At the BEEF-vdW level, CaScPt2Zn (I-4m2) shows an atomic volume of 21.0 A^3/atom. According to r2SCAN+D3(BJ), 4H-SnS2 (P63mc) has an atomic volume of 23.0 A^3/atom. At the PET-MAD-S 1.6 (machine-learned potential) level, LaRu2SiAs (I4mm) (-0.5% biaxial strain in the (001) plane) shows an atomic volume of 18.1 A^3/atom. According to revTPSS, SrAg2Ga2 (I4/mmm) has an atomic volume of 21.4 A^3/atom. According to r2SCAN, AgAsO3 (C2/m) has an atomic volume of 12.2 A^3/atom. Measurements on AgAsO3 (Pca21) find a volume of 13.57 Å³/atom (diffraction). According to PBEsol, V3NbN4 (Pmm2) has an atomic volume of 9.0 A^3/atom. At the r2SCAN level, chalcopyrite silver aluminum sulfide ((110) plane strained biaxially by -1.2%) shows an atomic volume of 20.9 A^3/atom. Measurements on unstrained AgAlS2 (I-42d) find a volume of 20.80 Å³/atom (diffraction). At the r2SCAN+rVV10 level, Ag8SF6 (R-3) (+1% biaxial strain in the (10-10) plane) shows an atomic volume of 15.6 A^3/atom. At the HSE06 level, CdZn3O4 (R3m) (pressurized to 3 GPa) shows an atomic volume of 12.7 A^3/atom. According to r2SCAN, Na2CuPS4 (I-4) has an atomic volume of 20.9 A^3/atom. According to MACE-MPA-0 (machine-learned potential), Ga4P3N (Pm-3m) has an atomic volume of 15.0 A^3/atom. According to r2SCANh, calcium tungstate (I41/a) (pressurized to 6 GPa) has an atomic volume of 12.3 A^3/atom. In experiments on CaWO4 (I41/a) at ambient pressure, the volume is 13.04 Å³/atom (298 K, diffraction). At the HSE06+D3(BJ) level, Cd4SbAs3Br4 (Cm) (remark: doubtful: it relaxed to a cell whose proportions differ from the given one's by over 8%) shows an atomic volume of 28.9 A^3/atom. According to PBEsol, silver (Fm-3m) ((110) plane strained biaxially by +1.5%) has an atomic volume of 16.9 A^3/atom. Measurements on unstrained Ag (Fm-3m) find a volume of 17.05 Å³/atom (293 K, diffraction). At the r2SCAN level, La3NAs2 (Immm) shows an atomic volume of 25.9 A^3/atom. At the r2SCAN level, K2SbBr5 (C2) shows an atomic volume of 42.9 A^3/atom.